Calculated properties

hexagonal ordered Pd$_{2}$Ge$_{0.5}$Sn$_{0.5}$ in No. 187 was studied in vdW-DF-C09 (remark: doubtful: it includes the strain energy of another functional's geometry), where its energy of formation equals -0.4 eV per atom.
Within GGA-PBE, orthorhombic BO$_{2}$N in No. 25 is found to have an energy of formation of -0.6 eV per atom.
rhombohedral ordered Cs$_{0.5}$Li$_{0.5}$NbS$_{3}$ in No. 155 was studied in vdW-DF-C09 (remark: doubtful: it includes the strain energy of another functional's geometry), where its energy of formation equals -1.2 eV per atom.
Lu2Sc2InGa2N7 in Imm2 was studied in LAK (remark: doubtful: it includes the strain energy of another functional's geometry), where its energy of formation equals -1.1 eV per atom.
trigonal ordered InSe$_{0.25}$S$_{0.75}$ in No. 164 (ordered P-3m1 structure with 17% unlike-atom pairs) was studied in r²SCAN+D3(BJ), where its energy of formation equals -0.7 eV per atom.
ZrSn3O8 in P3m1 was studied in r²SCAN (remark: doubtful: it includes the strain energy of another functional's geometry), where its energy of formation equals -1.9 eV per atom.
Within PET-OMAD-S+D3(BJ) (machine-learned potential), MgCdPI in P3m1 is found to have an energy of formation of -0.5 eV per atom.
monoclinic ordered In$_{0.5}$GaAl$_{0.5}$O$_{3}$ in No. 8 was studied in GGA-PBEsol, where its energy of formation equals -2.1 eV per atom.
rhombohedral Co$_{4}$AlGe$_{3}$ (cobalt aluminum germanide) in No. 146 was studied in optB88-vdW (remark: doubtful: it includes the strain energy of another functional's geometry), where its energy of formation equals -0.3 eV per atom.
Within SevenNet-0 (machine-learned potential), tetragonal ScLuAl$_{2}$O$_{6}$ (scandium lutetium aluminum oxide) in No. 123 is found to have an energy of formation of -3.0 eV per atom.
rhombohedral silver sulfide iodide in No. 155 was studied in GGA-PBEsol (remark: doubtful: it includes the strain energy of another functional's geometry), where its energy of formation equals -0.1 eV per atom.
monoclinic scandium tantalate in No. 14 was studied in r²SCAN+rVV10 (remark: doubtful: it includes the strain energy of another functional's geometry), where its energy of formation equals -3.5 eV per atom.
Within GGA-PBE, monoclinic ordered In$_{0.5}$Ga$_{0.5}$AlO$_{3}$ in No. 8 is found to have an energy of formation of -2.3 eV per atom.
Cu2ZnO4 in I41/amd was studied in MACE-MPA-0 (machine-learned potential), where its energy of formation equals -0.9 eV per atom.
Within r²SCAN+D3(BJ), MgTiS3 in P4mm is found to have an energy of formation of -1.3 eV per atom.
Na4BaCS in P-6m2 was studied in GGA-PBEsol, where its energy of formation equals 0.2 eV per atom.
monoclinic NaFeSn$_{2}$O$_{6}$ (sodium iron tin oxide) in No. 15 (spin-polarized, FM) was studied in r²SCAN, where its energy of formation equals -1.7 eV per atom.
monoclinic ScCu$_{2}$GaO$_{4}$ (scandium copper gallium oxide) in No. 12 was studied in LDA, where its energy of formation equals -2.0 eV per atom.
hexagonal TiMoN$_{2}$ (titanium molybdenum nitride) in No. 187 was studied in GGA-PBEsol, where its energy of formation equals -1.1 eV per atom.
Within optB88-vdW, trigonal TiPtS$_{2}$Se$_{2}$ in No. 156 (remark: doubtful: it includes the strain energy of another functional's geometry) is found to have an energy of formation of -0.9 eV per atom.
orthorhombic MoSnSe$_{4}$ (molybdenum tin selenide) in No. 74 was studied in GGA-PBE, where its energy of formation equals -0.3 eV per atom.
orthorhombic Mn$_{3}$Ni$_{2}$AgP$_{3}$ (manganese nickel silver phosphide) in No. 38 was studied in MACE-MPA-0 (machine-learned potential), where its energy of formation equals -0.3 eV per atom.
YTaO4 in P21/c was studied in GGA-PBEsol (remark: doubtful: it includes the strain energy of another functional's geometry), where its energy of formation equals -3.4 eV per atom. In experiments on YTaO4 (M' monoclinic, P2/c), the formation enthalpy is -2067 kJ/mol (powder, 298 K, oxide melt solution calorimetry with literature oxide enthalpies).
orthorhombic ScPb$_{2}$BiO$_{6}$ (scandium lead bismuth oxide) in No. 38 was studied in GGA-PBE, where its energy of formation equals -1.6 eV per atom.